Compound, Symmetry, Case, experiment, Theory, Remark, Result
Ge, Ia-3, -, "Ge (Fd-3m): shear modulus 54.6 GPa, Young's modulus 128 GPa, Poisson's ratio 0.273 (300 K), microindentation hardness 800 kgf/mm² (single crystal), longitudinal speed of sound 5.41 km/s", Tersoff (force field), -, shear modulus (Hill average) 37.67 GPa; Young's modulus (Hill average) 96.25 GPa; energy relative to the lonsdaleite structure 262.9 meV/atom; Poisson's ratio (Hill average) 0.278; Vickers hardness (empirical estimate) 5.688 GPa; longitudinal speed of sound in a polycrystal 4.614 km/s
As1 Nb1, "I41md, no. 109", -, "a = 3.45, c = 11.671 Å (single crystal, 295 K, single-crystal X-ray diffraction), density 7.93 g/cm³ (tetragonal)", PBEsol, -, lattice constant a 3.440 Å; lattice constant c 11.59 Å; density 8.126 g/cm³; mean distance to the nearest neighbour 2.603 Å
Fe7 O8, "R-3m, no. 166", -1.5% uniaxial strain along [0001], -, PBEsol, -, mean transverse strain 0.619 %
Cd1 Mg2 O8 Zn5, "R3m, no. 160", -, -, SevenNet-0 (machine-learned potential), -, lowest optical phonon at the zone centre (negative if imaginary) 31.71 cm⁻¹
Co1 O4 Ti2, "Fd-3m, no. 227", -, -, PBEsol, doubtful, volume 10.5 Å³/atom
Li2 O6 W1 Zr1, "R3, no. 146", -, -, PBEsol0, -, computed smallest direct gap 5.171 eV
O6 Pb1 Sn2 Sr1, "Pmm2, no. 25", -, -, PBE, doubtful, hole mass (harmonic mean over directions) 1.705 m_e
Ba2 O6 Ti1 Zr1, "Pmm2, no. 25", -, -, HSE06, -, computed smallest direct gap 4.227 eV